First-principles data

Within HSE06 hybrid DFT, the point defect As$_{Si}$ (site 2 of 2) in Ti$_4$Pt$_4$GeSi$_3$ (I$\bar{4}$2m) (substituted fraction x = 1/6) is found to have a calculated widest gap in the density of states around E$_F$ of 1.557 eV and a calculated occupied-unoccupied gap of 0.000 eV.
Within HSE06 hybrid DFT, Mn substituting for Sb in SnSb2Te4 (R-3m) (1 in 8) (remark: doubtful: the moment doesn't fit the electron count, so bands are partly filled on this k-mesh) is found to have a calculated widest gap in the density of states around E$_F$ of 0.642 eV, a calculated occupied-unoccupied gap of 0.000 eV, a net spin magnetic moment per cell of 4.75 μB and a max. atomic spin moment m$_s$ of 4.635 μB.
GaAlO3 (Cm) was studied in PBEsol+D3(BJ), where its calculated widest gap in the density of states around E$_F$ equals 2.937 eV and its calculated occupied-unoccupied gap equals 2.937 eV. In the lab, GaAlO3 (alloy, R-3c) shows a band gap of 6.45 eV (film, XPS energy-loss onset).
silver thioarsenate (Pmn2$_1$) was studied in PBE0 (remark: doubtful), where its calculated widest gap in the density of states around E$_F$ equals 2.339 eV.
Within DD-r2SCANH, the point defect Sc$_{Ba}$ in BTO (P2$_1$/m) (substituted fraction x = 1/6) is found to have a calculated widest gap in the density of states around E$_F$ of 3.604 eV, a calculated occupied-unoccupied gap of 3.168 eV, a net spin magnetic moment per cell of 1 μB and a max. atomic spin moment m$_s$ of 0.635 μB. When undoped BaTiO3 (perovskite, P4mm) is measured, the band gap is 3.3 eV (approximate).
Within HSE06 hybrid DFT, the point defect N$_{O}$ (2-fold site) in SbTaO$_4$ (Pnna) (with 3.12% nitrogen) is found to have a calculated widest gap in the density of states around E$_F$ of 2.026 eV, a calculated occupied-unoccupied gap of 2.026 eV, a net spin magnetic moment per cell of 1 μB and a max. atomic spin moment m$_s$ of 0.713 μB. Experimentally, undoped SbTaO4 (phase not stated) has a band gap of 3.7 eV (powder).
Within HSE06 hybrid DFT, the point defect F$_{O}$ (site 2 of 2) in KH$_4$MnO$_2$Cl$_3$ (P$\bar{1}$) (substituted fraction x = 1/8) is found to have a calculated widest gap in the density of states around E$_F$ of 2.759 eV, a calculated occupied-unoccupied gap of 1.083 eV, a net spin magnetic moment per cell of 19 μB and a max. atomic spin moment m$_s$ of 4.412 μB.
The point defect V$_{O}^{0}$ (site 2 of 6) in Cd$_3$InAlO$_6$ (R3m) (calculated in a cell of 33 atoms) was studied in HSE06 hybrid DFT, where its calculated widest gap in the density of states around E$_F$ equals 0.742 eV and its calculated occupied-unoccupied gap equals 0.444 eV.